Calculated properties

| formula | space group | case | theory | remark | result | observed |
|---|---|---|---|---|---|---|
| Zr3PtAl3Si2 | P-62m | - | HSE06 | - | calculated band-gap energy 0.00 eV | - |
| InAl2P2N | I-4m2 | - | LDA | - | lowest Γ-point phonon frequency excluding acoustic modes (imaginary reported as negative) 81.75 cm⁻¹ | - |
| tetragonal LaVO4 | I41/amd | at 3 GPa | mBEEF | - | V/N 14.8 Å³ per atom | LaVO4 (P21/c) at ambient pressure: volume 13.90 Å³/atom (293 K, diffraction) |
| Cu3VS3Se | R3m | +1.5% uniaxial strain along [11-20], other dimensions held | HSE06 | - | calculated lowest direct band-gap energy E_dir 2.289 eV; elastic strain energy 0.932 meV atom⁻¹; uniaxial normal stress (compression negative) 0.963 GPa | - |
| CsYSe2 | R3m | - | N12 | - | V/N 31.7 Å³ per atom | - |
| Ca2P2O7 | C2/m | - | HSE06 | - | average distance from the Ca site to its 6 nearest neighbors 2.361 angstrom | - |
| Mn3AuN | Pm-3m | - | PBEsol | not the ground state | V/N 12.0 Å³ per atom | - |
| C54 titanium digermanide | Fddd | -1% biaxial strain in the (001) plane | MS-PBEl | - | calculated band-gap energy 0.00 eV | unstrained TiGe2 (Fddd): band gap 0 eV (metallic, no gap) |
| ordered Mg0.25Zn1.75Si | P-43m | - | PET-OMat-S (machine-learned potential) | - | bulk modulus 63 GPa | - |
| half-Heusler ZrNiGe | - | +1.5% biaxial strain in the (001) plane | r2SCAN | - | elastic strain energy 6.579 meV atom⁻¹; average in-plane stress (tensile positive) 4.202 GPa | - |
| lithium gallium selenide (LiGaSe2) | P-4m2 | - | rSCAN | - | me* 0.19 m_e | - |
| K2CaTiS4 | P2/m | - | r2SCAN | - | direction-averaged hole mass mh (harmonic mean) 0.530 m_e | - |